PBEsol+SOC predicts that molybdenum replacing copper (site 1 of 2) in Cu$_{3}$SbSe$_{4}$ (I$\bar{4}$2m) (16.7% Mo) has a N(E) within ~0.4 eV of E$_{F}$ of 0.341 states/eV per atom, a net spin magnetic moment per cell of 0.741 Bohr magnetons, a maximum site-projected spin moment of 0.558 Bohr magnetons and a maximum on-site orbital magnetic moment (absolute value) of 0.053 Bohr magnetons.
r2SCAN+SOC predicts that the YNbN$_{2}$(100) surface (Pnma) (14.0 Å film) has an electron work function of 3.82 eV.
hybrid DFT (HSE06) gives palladium replacing ruthenium in RuIr$_{3}$Co$_{3}$ (P6$_{3}$/m) (1 in 4) a N(E) within ~0.4 eV of E$_{F}$ of 0.428 states/eV per atom, a spin polarization near E$_{F}$ of 11.25 %, a net spin magnetic moment per cell of 36.53 Bohr magnetons and a maximum site-projected spin moment of 2.295 Bohr magnetons.
r2SCAN+D3(BJ) gives the point defect Sb_{Cl}^{×} (site 1 of 2) in K2NaSbCl6 (R3) (30-atom cell, from the pure elements) a ΔE$_{f}$ of 3.56 eV.
WC gives a neutral Ru vacancy in Cs2RuCl5Br (I4mm) (36-atom cell, from the pure elements) a ΔE$_{f}$ of 3.49 eV.
DFT (r2SCAN) gives the neutral zirconium vacancy in ZrTi$_{2}$N$_{3}$ (P$\bar{3}$m1) (48-atom cell) an average outward relaxation of the first-neighbor shell around the defect of 0.058 Å and a maximum change in position of a host atom of 0.095 Å.
r2SCAN+D4 gives the K$_{4}$InBr$_{5}$(001) surface (I4/m) (6.5 Å film) a conduction band minimum below the vacuum level of 1.00 eV.
DFT-PBEsol predicts that BaYb$_{2}$NiO$_{5}$ (Immm) (remark: 4f moments left out) has a N(E) within ~0.4 eV of E$_{F}$ of 0.244 states/eV per atom, a spin polarization near E$_{F}$ of -56.24 % and a maximum site-projected spin moment of 0.880 Bohr magnetons.
hybrid DFT (HSE06) predicts that the GaAl$_{2}$N$_{3}$(010) surface (Cc) (9.4 Å film) has a calculated bandgap energy of 3.62 eV. When GaAl2N3 (alloy, P63mc) is measured, the band gap is 4.87 eV (film, optical transmittance and reflectance).
AM05 gives a neutral Y vacancy in YSc3Ni4 (R-3m) (32-atom cell, from the pure elements) (remark: doubtful: it includes the strain energy of another functional's geometry) a ΔE$_{f}$ of 3.55 eV.
HSE12 gives the TaNbN$_{2}$(10$\bar{1}$0) surface (P$\bar{6}$2m) (5.9 Å film) (remark: doubtful: it includes the strain energy of another functional's geometry) a surface energy γ of 3.51 J m⁻².
DFT (r2SCAN) predicts that the V$_{8}$Cr(100) surface (I4/mmm) (4.4 Å film) has a nearest-neighbor distance averaged over all atoms of 2.443 Å, a film thickness t from the outermost nuclear positions of 2.582 Å and a smallest interatomic separation of 2.428 Å.
DFT (r2SCAN) predicts that SrPSe$_{3}$ (P2$_{1}$/c) has a calculated maximum gap around the Fermi energy of 2.607 eV and a calculated HOMO-LUMO energy gap ΔE$_{HL}$ of 2.607 eV.
N12-SX predicts that PtTeCl$_{2}$ (P$\bar{1}$) has a calculated direct gap E$_{g}$,dir of 1.865 eV.
DFT-PBEsol gives YAgAl (P3m1) a N(E) within ~0.4 eV of E$_{F}$ of 0.629 states/eV per atom.
DFT (r2SCAN) gives a substitutional gallium impurity (site 4 of 4) in manganese (I$\bar{4}$3m) (1 in 29) (remark: doubtful: the cells may be in different spin or electronic states, so their differences needn't come from the stated change) a lattice parameter along the a axis of 9.144 Å, a ⟨d⟩ from the doped site to its 13 NNs of 2.724 Å and an atomic volume change ΔΩ/Ω$_{0}$ of -8.015 %.
DFT-PBEsol gives ScAu$_{4}$Zn$_{3}$ (P4/mmm) a N(E) within ~0.4 eV of E$_{F}$ of 0.357 states/eV per atom.
DFT (r2SCAN) gives the Co$_{4}$Pt$_{5}$Ni(110) surface (P4/mmm) (5.7 Å film) a nearest-neighbor distance averaged over all atoms of 2.613 Å, a film thickness t from the outermost nuclear positions of 3.808 Å and a smallest interatomic separation of 2.565 Å.
r2SCAN+SOC predicts that the HfZr$_{5}$Ru$_{4}$(110) surface (P4/mmm) (4.6 Å film) (remark: doubtful) has a N(E) within ~0.2 eV of E$_{F}$ of 0.807 states/eV per atom.
hybrid DFT (HSE06) predicts that the (100) surface of Ta3WMo2 (Cmmm) (6.9 Å film) (remark: doubtful) has a N(E) within ~0.2 eV of E$_{F}$ of 0.858 states/eV per atom.
r2SCAN+rVV10 gives Sc$_{2}$ZnAl$_{3}$ (Pmm2) (remark: doubtful) a N(E) within ~0.4 eV of E$_{F}$ of 0.485 states/eV per atom.
DFT (LDA) gives the (001) surface of Cr2AgS4 (C2/m) (5.3 Å film) a N(E) within ~0.2 eV of E$_{F}$ of 0.749 states/eV per atom.
PBEsol+DMFT gives nickel replacing aluminum (11-fold site) in Cu$_{2}$Al$_{3}$ (P$\bar{3}$m1) (1 in 18) a largest long-lived d-shell local moment in the paramagnetic state of 0.023 Bohr magnetons and a largest equal-time local magnetic moment of any d shell of 0.940 Bohr magnetons.
DFT-PBEsol predicts that the MnFe$_{3}$PtPd(110) surface (Pmm2) (6.4 Å film) has an electron work function of 4.93 eV.